wurtzite AlSb (P6$_{3}$mc, no. 186) / PET-OMat-S (machine-learned potential) / formation energy per atom -0.14 eV per atom; vs measured: AlSb (F-43m): formation enthalpy -50.2 kJ/mol
SnGe2SeTe2 (P3m1), (11-20) surface, 4.2 Å film / DFT-PBEsol / surface energy 0.28 J m-2
(11$\bar{2}$0)-oriented KO$_{3}$Br surface (R3m, no. 160), slab thickness = 12.1 Å / SCAN / EA 2.33 eV
(11$\bar{2}$0)-oriented BiIn$_{2}$ surface (P$\bar{6}$m2, no. 187), slab thickness = 5.4 Å / DFT (r2SCAN) / average DOS within approximately ±0.2 eV of the Fermi level 0.390 states/eV per atom
(110)-oriented bcc K surface, slab thickness = 7.5 Å / DFT-PBEsol / average DOS within approximately ±0.2 eV of the Fermi level 0.892 states/eV per atom
θ-CuAl$_{2}$ (I4/mcm, no. 140), neutral V$_{\mathrm{Al}}$ defect, 24-atom cell, Cu-rich growth conditions / DFT (LDA) / formation energy E$_{f}$ 1.31 eV
ilmenite NaSbO3 (R-3), (11-20) surface, 8.0 Å film / DFT (LDA) (remark: doubtful: it includes the strain energy of another functional's geometry) / surface energy 1.36 J m-2
ZnSnSb2 (I-42d), (110) surface, 8.9 Å film / DFT (r2SCAN) / VBM depth below vacuum 4.71 eV
CaBi2 (Cmcm) / DFT-PBEsol / cell volume per atom 29.9 Å3/atom; vs measured: volume 30.82 Å³/atom (diffraction)
(001)-oriented orthorhombic RuZrP surface, slab thickness = 10.9 Å / r²SCAN+rVV10 / surface energy 2.72 J m-2
In2Ga2P3As (R3m), (11-20) surface, 4.1 Å film / hybrid DFT (HSE06) / calculated band-gap energy 2.53 eV
ZrBe$_{5}$ (P6/mmm, no. 191), neutral B$_{\mathrm{i}}$ defect, 54-atom cell, Zr-rich growth conditions / MACE-MPA-0 (machine-learned potential) / formation energy E$_{f}$ 1.87 eV